InScGe2O7 [C2], on the lattice of YScGe2O7 by DFT-HSE06 -> computed E_g 4.5 eV
Ga₃P₂As [No. 156], -2.25% biaxial strain in the (0001) plane by PBE0@PBE -> computed E_g 2.4 eV
niobium(IV) fluoride [No. 139], +2% uniaxial strain along [100], other dimensions held by DFT-HSE06 -> computed E_g 0.0 eV
TaCo [No. 221] by rev-vdW-DF2+SOC (remark: not the ground state) -> computed E_g 0.0 eV
half-Heusler TiCoAs, at 12 GPa by DD-r2SCANH -> computed E_g 1.8 eV
Rb₂CdF₂I₂ [No. 139], -0.5% biaxial strain in the (001) plane by CAM-B3LYP -> computed E_g 6.4 eV
Mo₃Ni₂ [No. 12], on the lattice of Fe3Ni2 by DFT-HSE06 -> computed E_g 0.0 eV
Pb2AlNbO6 [Fm-3m] by OFR2 -> computed E_g 2.6 eV
Mg₂InSbO₆ [No. 146] by DFT-HSE06 -> computed E_g 4.1 eV
BeHg₂Zn₂Te₅ [No. 160] by DFT-HSE06 -> computed E_g 1.1 eV
GaAl₂N₃ [No. 186], at 16 GPa by DFT (LDA) -> computed E_g 3.8 eV [experimental value: GaAl2N3 (alloy, P63mc): band gap = 4.87 eV (film, optical transmittance and reflectance)]
BaSrS₂O₈ [No. 148], at 5 GPa by r2SCAN+D3(BJ)+SOC -> computed E_g 7.2 eV